HSE06 run on CsRbO [F-43m, No. 216] finished: calculated minimum vertical gap between the valence and conduction bands = 3.45 eV
r2SCAN+U run on KNiO2 [Pmmn, No. 59] finished: density = 3.85 g/cm³
PBE run on Pd7Ga2 [P-1, No. 2] finished: ΔHf = -0.42 eV per atom
r2SCAN+rVV10 run on ordered PdI2.5Br0.5 [P-1, No. 2] finished: volume = 30.8 Å3/atom
r²SCAN run on SrCa3B16O28 [Pm] finished: volume = 8.2 Å3/atom
r2SCAN+rVV10 run on KVTe2 [P-3m1, No. 164] finished: volume = 29.2 Å3/atom
r2SCANh run on Rb2NiMnCl6 [P4/mmm, No. 123] finished: calculated band-gap energy = 3.21 eV
r2SCAN+rVV10 run on CaMnCu3Ge3 [P4/nmm, No. 129] finished: density = 6.48 g/cm³, energy relative to the most stable decomposition products = 27 meV per atom, cohesive energy per atom = 4.07 eV per atom, DOS at the Fermi level = 0.29 per eV per atom
r²SCAN run on Pb2SnS4 [Pbam] finished: −ΔE_rxn for O2 uptake = 4.11 eV per molecule, relative mass taken up as O2 in the first step = 9.7 %
r²SCAN run on half-Heusler LiMgBi [F-43m, No. 216] finished: density = 5.13 g/cm³, cohesive energy per atom = 2.40 eV per atom
HSE06 run on NaInS2 [I41/amd] finished: calculated band-gap energy = 2.41 eV [experimental value: NaInS2 (R-3m): band gap = 2.3 eV]
r²SCAN run on K3Cr4S8 [R3m, No. 160] finished: density = 3.03 g/cm³, energy relative to the most stable decomposition products = 22 meV per atom, cohesive energy per atom = 3.85 eV per atom, DOS at the Fermi level = 0.43 per eV per atom
r²SCAN run on NaCuI2 [I-42d, No. 122] finished: density = 4.09 g/cm³, energy relative to the most stable decomposition products = 68 meV per atom, cohesive energy per atom = 2.65 eV per atom
r2SCAN fit to orders, Monte Carlo run on LiTlCoS2 [Imma], transition: Néel finished: Néel temperature from energy mapping = 144 K
r²SCAN run on witherite (BaCO3) [Pnma] finished: calculated minimum vertical gap between the valence and conduction bands = 5.00 eV
HSE06+D3 run on AgAu4I5 [I-42m, No. 121] finished: calculated band-gap energy = 1.40 eV
r²SCAN run on CsMn2Be2As3 [P4mm, No. 99] finished: ΔHf = -0.43 eV per atom
r²SCAN run on Th7Pt3 [P63mc, No. 186] finished: volume = 28.3 Å3/atom
PBE0 run on Na3AlF6 [P21/c] finished: volume = 11.8 Å3/atom [experimental value: volume = 11.72 Å³/atom (diffraction)]
r2SCAN+rVV10 run on Na3YCl6 [Fm-3m, No. 225] finished: density = 2.16 g/cm³, energy relative to the most stable decomposition products = 171 meV per atom, cohesive energy per atom = 3.76 eV per atom
r2SCAN+rVV10 run on TlBeBr4 [P-3] finished: density = 5.31 g/cm³, energy relative to the most stable decomposition products = 34 meV per atom, cohesive energy per atom = 2.92 eV per atom
r2SCAN+rVV10 run on LaThI6 [I4/m, No. 87] finished: ΔHf = -1.48 eV per atom
r2SCAN+rVV10 run on SiP [R-3m] finished: density = 2.39 g/cm³, energy relative to the most stable decomposition products = -39 meV per atom, cohesive energy per atom = 4.35 eV per atom [experimental value: SiP (Cmc21): density = 2.4 g/cm³ (powder)]
PBE run on Er3Pt2Ge3 [Cmcm], no spin finished: volume = 20.2 Å3/atom